Simulation summary

Cs₂Nb₂I₃Br₃ (space group Amm2)
functional: DFT (r2SCAN)
calculated lowest direct band-gap energy E_dir: 1.073 eV

brannerite-type zinc metavanadate (space group C2/m), at 4 GPa
functional: r2SCAN+rVV10
calculated band gap: 2.31 eV
measured: ZnV2O6 (C2/m) at ambient pressure: band gap = 2.09 eV (powder, diffuse reflectance)

VCoSi (space group F-43m)
functional: DFT (r2SCAN)
remark: doubtful
hole conductivity effective mass (directional harmonic mean): 0.758 m_e

Pb₂SnTiO₆ (space group Fm-3m), at 3 GPa
functional: PBE+U
calculated band gap: 2.68 eV